First-principles data

With PET-MAD-S 1.6 (machine-learned potential), we obtain for MgCd4S5 (R3m) (-2.4% biaxial strain in the (11-20) plane) (remark: without LO-TO splitting) a maximum zone-center phonon frequency (no LO-TO splitting) of 385 cm^-1.
With optPBE-vdW, we obtain for 3R-tantalum disulphide (uniaxial [0001] strain of -3%) a V/N of 19.8 Å³/atom. In experiments on unstrained TaS2 (Fmm2), the volume is 35.06 Å³/atom (diffraction).